DFT results

According to DFT (r2SCAN), Co4FeGa2Mn (R3m) (R3m configuration, 50% heteroatomic pairs) has a density of 8.721 g/cm³ and a mean distance to the nearest neighbour of 2.444 Å.
According to hybrid DFT (HSE06), Al2Ca3S5Se (R3) has a density of 2.439 g/cm³, a mean distance to the nearest neighbour of 2.413 Å, a lattice constant a of 7.108 Å, a lattice constant c of 19.30 Å and a mean distance from the Ca site to its 4 nearest neighbours of 2.729 Å.
According to TASK, BiFeO6SrZr (R3) (remark: not the ground state) has a largest spin moment on one atom of 4.257 μB.
According to DFT-PBEsol, copper(II) metavanadate (P-1) (under uniaxial strain of -2% in the [001] direction) has a net magnetic moment of 0.1 μB/atom.
In the lab, unstrained MoO3 (Pnma) shows a band gap of 2.9 eV (direct). At the DSH level, α-molybdic oxide (Pnma) ((100) plane strained biaxially by +1.6%) shows a calculated band gap of 4.2 eV.
At the DFT-PBEsol level, CrKLiO4 (I-4) (under biaxial strain of +2% in the (001) plane, other dimensions fixed) shows a calculated band gap of 3.0 eV.
At the PET-OMAD-S (machine-learned potential) level, AgIn2Ni (P3m1) (at a pressure of 8 GPa) shows a volume of 17 Å³/atom.
According to optB88-vdW, Cr2Mn3V (P4/mmm) (+1.12% shear, axes [001] and [110]) has a density of states within about 0.2 eV of the Fermi level of 1.356 states/eV per atom.
Experimentally, NbO2 (I41/a) has a volume of 11.71 Å³/atom (diffraction). According to hybrid DFT (HSE06), body-centered tetragonal niobium(IV) oxide (I41/a) has a volume of 12 Å³/atom.
At the DFT (LDA) level, Mo2SSe7Ti2 (P3m1) shows a density of states within about 0.4 eV of the Fermi level of 0.305 states/eV per atom.
According to PBEsol+SOC, Ta2FeCu (P4/mmm) has a density of states within about 0.2 eV of the Fermi level of 0.665 states/eV per atom, a largest spin moment on one atom of 1.242 μB and a largest orbital moment on one atom, in size of 0.056 μB.
At the DFT-PBEsol level, GaO6Y3 (Cmc21) (at a pressure of 5 GPa) shows a median energy of the optical transitions of 9.148 eV.
According to r2SCAN+D3(BJ), C20H20S2 (P-1) (at a pressure of 0.5 GPa) (remark: doubtful) has a hole mass (harmonic mean over directions) of 2.756 m_e.
At the HSE06+D3 level, Mo2SSe3 (Pmn21) shows a density of 6.534 g/cm³, a mean distance to the nearest neighbour of 2.463 Å, a lattice constant a of 3.229 Å, a lattice constant b of 12.98 Å and a lattice constant c of 5.587 Å.
According to SevenNet-l3i5 (machine-learned potential), F2OPu2S (P-4m2) (P-4m2 configuration, 100% heteroatomic pairs) has a volume of 17 Å³/atom.
According to DFT (r2SCAN), K3AlF6 (Fm-3m) (started as Immm) has a calculated smallest direct gap of 7.432 eV.
At the DFT (r2SCAN) level, MgY2HfO6 (R3) shows a median energy of the optical transitions of 9.720 eV.
At the DFT-PBEsol level, In2N2OSZn2 (Pm) shows a calculated band gap of 0.0 eV.
In the lab, ZrSi (Cmcm) shows a volume of 17.49 Å³/atom (diffraction). At the DFT-PBEsol level, zirconium monosilicide (Cmmm) shows a volume of 17 Å³/atom.
According to TASK, Au4Hf2SSe5 (Pm) has a calculated smallest direct gap of 0.479 eV.
At the hybrid DFT (HSE06) level, C8MoNbSi2Ti4 (Pm) shows a volume of 12 Å³/atom.
At the GW (G0W0@HSE06) level, AlInSe6Zn3 (R3) shows a calculated band gap of 2.8 eV.
As measured, HgS (α (cinnabar, hexagonal), P3121) has a band gap of 2.0 eV. According to sX-LDA, mercury(II) sulfide (R3m) has a calculated band gap of 0.2 eV.
According to DFT (r2SCAN), Pd5ReSn (P4/mmm) has a volume of 17 Å³/atom.
When unstrained TaFeSb (F-43m) is measured, the band gap is 0.53 eV (room-temperature FTIR reflectance). According to hybrid DFT (HSE06), TaFeSb (P63mc) (on the lattice of ZrFeSb) has a calculated band gap of 0.3 eV.
At the LDA+SOC level, Mo4NbW2 (I4mm) shows a calculated band gap of 0.0 eV.
At the r2SCAN0 level, Ge3Se3SnTe (Amm2) ((100) plane strained biaxially by +2%) shows a calculated band gap of 1.0 eV.
According to DFT-PBEsol, Ba2SSe3Zn2 (P1) has a mean electron effective mass of 0.31 m_e.
At the DFT-PBEsol level, TbMnSb2 (P4/nmm) (+2.4% biaxial strain in the (001) plane) shows a density of states within about 0.2 eV of the Fermi level of 2.251 states/eV per atom, a spin polarisation near the Fermi level of -64.94 %, a largest spin moment on one atom of 5.794 μB, an energy relative to the unstrained cell of 9.854 meV/atom and a mean in-plane stress, positive in tension of 2.855 GPa.
According to DFT (r2SCAN), AlCu5Mn (P4/mmm) (remark: not the ground state) has a formation energy of 0.1 eV/atom.
According to DFT (LDA), BCuSSe (Cc) has a hole mass (harmonic mean over directions) of 0.380 m_e.
At the DFT-PBEsol level, F6GaW (F-43m) shows a calculated band gap of 0.0 eV.